DFT results

Formula	Symmetry	Case	experiment	Theory	Remark	net magnetic moment μ [μB per atom]
BiFeO3 (bismuth iron oxide)	R3m	-	BiFeO3 (perovskite): saturation moment per atom 0.01 μB (in a saturating field, 5 K, weak ferromagnetism of canted antiferromagnet, epitaxial film, SQUID magnetometry)	DFT (PBEsol)	-	0.65
Cd3MnAs2I2	P3m1	spins alternating (0001) planes	-	HSE06 hybrid DFT	-	0.00
MnBr2 (manganous bromide)	C2/m	-	-	SCAN	-	0.00
VBiO2F2	C2/c	-	-	PBE+U	-	0.00
Pt3Fe3Co2	P-4m2	on the lattice of Mn3Fe3Co2	-	DFT (PBEsol)	-	1.31
CsCl-type NiMn	-	-1% biaxial strain in the (001) plane	-	DFT (PBE)	-	2.20
NaLiMn2O4	P2	-	-	HSEsol	-	0.00
LiSr3IrO6	R-3c	+1% biaxial strain in the (0001) plane	-	TPSS	-	0.18
InVS2Se2	P3m1	-	-	DFT-LDA	-	0.11
La3Al5MnO14	P321	-	-	PBE+U	-	0.13
Hf2TiVO8	C2/m	-1.6% biaxial strain in the (001) plane	-	DFT (PBE)	-	0.08
CuCo3	Cmmm	on the lattice of IrCo3	-	WC	-	1.30
NiP2O6 (nickel(II) metaphosphate)	P-1	-	-	HSE06 hybrid DFT	-	0.22
Rb4VSbO5	Cm	-	-	PBE+U	-	0.00
Heusler Co2FeGe	Fm-3m	-	saturation moment per atom 1.498 μB (polycrystal, saturation magnetization)	WC	-	1.34
TiTaNbCo9	Amm2	+2% uniaxial strain along [100], other dimensions held	-	DFT (PBE)	doubtful	0.50